Computed values

1. YHfTaO6 (P-31c): DFT (PBEsol) (remark: without LO-TO splitting) highest zone-center phonon frequency 736 cm⁻¹
2. Ta4Mo (I4/m): DFT (r2SCAN) lattice constant a 7.364 Å, lattice constant c 3.244 Å, density 15.48 g/cm³, mean distance to the nearest neighbour 2.769 Å
3. triclinic C4H6N4O3Se2 (P-1): r2SCAN+D3(BJ) volume 11 Å³ per atom
4. 1T-NbTe2: rVV10 volume 28 Å³ per atom [experiment: NbTe2 (C2/m): volume 26.20 Å³/atom (diffraction)]
5. tetragonal Ga1 Na1 O4 Pb2 (I-42m): DFT (LDA) calculated smallest direct gap 1.062 eV
6. orthorhombic Ge1 S2 Sc2 Te2 (Pmm2): PET-OMat-S (machine-learned potential) formation energy -1.0 eV per atom
7. trigonal Ba1 H6 Mg1 Sr1 (P3m1): N12 elastic constant C33 82.32 GPa, elastic constant C44 36.04 GPa, Poisson's ratio (Hill average) 0.173, longitudinal speed of sound in a polycrystal 4.949 km/s, transverse speed of sound in a polycrystal 3.112 km/s, elastic Debye temperature 438.3 K
8. trigonal Cs1 F6 K1 Te1 (P312): AK13 (remark: doubtful) hole mass (harmonic mean over directions) 7.987 m_e